DFT results

Crystal; Space group; System; Method; Remark; Result; observed
cubic NaK2As; F-43m, No. 216; -; DFT-HSE06; -; calculated electronic band gap 1.26 eV; -
wurtzite BP; -; -; CAM-B3LYP; -; atomic volume 11.6 Å³/atom; BP (F-43m): volume 11.77 Å³/atom (diffraction)
orthorhombic ordered In0.75Al0.25; Cmmm, No. 65; -; DFT-PBEsol; doubtful; avg. Fermi velocity vF 11.97 10⁵ m/s; -
Cs2HOCl; P21/m; on the lattice of Rb2HOCl; DFT-HSE06; -; calculated electronic band gap 5.59 eV; -
trigonal GaWHfC; P-3m1, No. 164; -; DFT-PBEsol; -; "DOS within ~0.2 eV of EF 0.345 states/eV per atom; polycrystalline shear modulus in the Voigt-Reuss-Hill approximation 116.2 GPa; E_VRH 288.2 GPa; single-crystal elastic constant C11 321.4 GPa; single-crystal elastic constant C12 109.8 GPa; single-crystal elastic constant C13 124.5 GPa"; -
orthorhombic Sc3La2P4As; Imm2, No. 44; +2.4% biaxial strain in (010), no Poisson relaxation; DFT-PBEsol; -; calculated electronic band gap 0.00 eV; -
trigonal ZrHfSe2Te2; P3m1, No. 156; -; rVV10; without LO-TO splitting; maximum zone-center phonon frequency (no LO-TO splitting) 228 cm-1; -
trigonal Hf3S2Se2Te2; P3m1, No. 156; -0.75% biaxial strain parallel to (0001); r2SCAN+D3(BJ); -; strain perpendicular to the (0001) plane 0.360 %; -